With MACE-MPA-0 (machine-learned potential), we obtain for Mo incorporated on the Hf sublattice (next to 3 C and 3 N) in Hf2ZrCN2 in P3m1 (site fraction 1/8) a substitutional energy of 2.42 eV.
Calculations on Au3Mg2 in P-3m1 with MS2 yield a near-Fermi-level density of states (DOS, window half-width ≈ 0.4 eV) of 0.327 states/eV per atom.
Calculations on the (110) surface of SiO2 in I-4 (18.8 Å film) with HSE06@PBE yield a calculated Eg^dir of 5.630 eV. Measurements on bulk SiO2 (P42/mnm) find an optical gap of 8.75 eV (single crystal, 290 K, optical absorption threshold).
With PBE, we obtain for a thin (001)-oriented layer of WMo2Si6 (approximately 10 Å in thickness, {100}-oriented in the parent tetragonal frame, titanium in place of the outermost molybdenum) a total magnetic moment per atom of 0.02 μB/atom.
With PBEsol, we obtain for NbRuAl2(100) in I-4m2 (d_slab = 3.9 Å) a surface formation energy of 1.90 J m⁻².
Calculations on a 2D sheet of ordered WTe0.75S1.25 with RPBE (remark: doubtful: it includes the strain energy of another functional's geometry) yield a mixing energy relative to isostructural WTe2 and WS2 sheets of -29.56 meV per atom.
With PBE, we obtain for CdAl5(001) in P2/m (d_slab = 14.4 Å) a near-Fermi-level density of states (DOS, window half-width ≈ 0.2 eV) of 0.410 states/eV per atom.
Calculations on In incorporated on the Zn sublattice in SrPdZnSi2 in I-4m2 (site fraction 1/5) with PBE yield a substitutional energy of 0.46 eV.